DFT results

Calculations on Li2Si2O5 in Ccc2 with G0W0 with the Bethe-Salpeter equation (from r2SCAN) (remark: estimated for the indirect exciton, with the direct one at 7.91 eV) yield a theoretical optical gap by G0W0 and the Bethe-Salpeter equation of 7.79 eV.
With r2SCAN+D4, we obtain for monoclinic AsSeS in P2_1/c a density of 4.10 g/cm³.
With DD-r2SCANH with spin-orbit coupling, we obtain for trigonal Re2HgO8 in P-3 a theoretical band gap of 5.9 eV.
Calculations on YFe3Ni2 in P6/mmm with GGA-PBE yield a volume of 14 Å³/atom.
Calculations on monoclinic Ru2Cu3LiO6 in C2/m with r²SCAN yield a volume of 11 Å³/atom.
When TiGdO3 (Pnma) is measured, the saturation moment per atom is 1.16 μB (at high field, magnetization). With GGA-PBE, we obtain for orthorhombic TiGdO3 in Pnma a magnetic moment of 1.2 μB/atom.
With HSE, we obtain for tetragonal AlScAg2Se4 in I-4 a theoretical least direct gap of 2.97 eV.
Calculations on tetragonal MoMgNa2O5 in P4/nmm with r²SCAN (remark: the crystal is unstable) yield an oxidation limit against Mg of 2.44 V, a reduction limit against Mg of 1.54 V and a width of the voltage window against Mg of 0.90 V.
Calculations on monoclinic OsNi2Re2W in P2_1/m with r²SCAN yield a density of 17.93 g/cm³, an energy above competing phases of 86 meV/atom, a cohesive energy of 6.75 eV/atom and a states at Fermi level of 0.62 per eV per atom.
With HSE, we obtain for trigonal WGaLuO6 in P312 a theoretical band gap of 4.3 eV.
Calculations on NaSrI3 in P3m1 (no spin) with r2SCAN+rVV10 yield a formation energy of -1.7 eV/atom.
When Zn3MgTe4 (alloy, F-43m) is measured, the band gap is 2.4 eV (UV-vis-NIR transmittance). Calculations on cubic Zn3MgTe4 in P-43m with DD-r2SCANH with spin-orbit coupling yield a theoretical band gap of 2.4 eV.
Measurements on TiO2 (anatase, I41/amd) find a smallest direct gap of 3.98 eV (experiment quoted from earlier work). Measurements on TiO2 (phase not stated) find a density of 4.25 g/cm³ (theoretical density). Calculations on tetragonal TiO2 in I4/mmm with r2SCANh yield a theoretical least direct gap of 3.66 eV, a density of 3.76 g/cm³ and an energy above competing phases of 48 meV/atom.
As measured, LaKO2 (R-3m) has a volume of 18.49 Å³/atom (diffraction). Calculations on hexagonal LaKO2 in P6_3/mmc (non-spin-polarized) with r²SCAN yield a volume of 18 Å³/atom.
Calculations on MgCr2O2Cl4 in P21/c with r2SCAN+rVV10 yield a density of 3.05 g/cm³, an energy above competing phases of 27 meV/atom and a cohesive energy of 4.36 eV/atom.
With r²SCAN, we obtain for trigonal NaB2H8 in P-3m1 a formation energy of 0.1 eV/atom.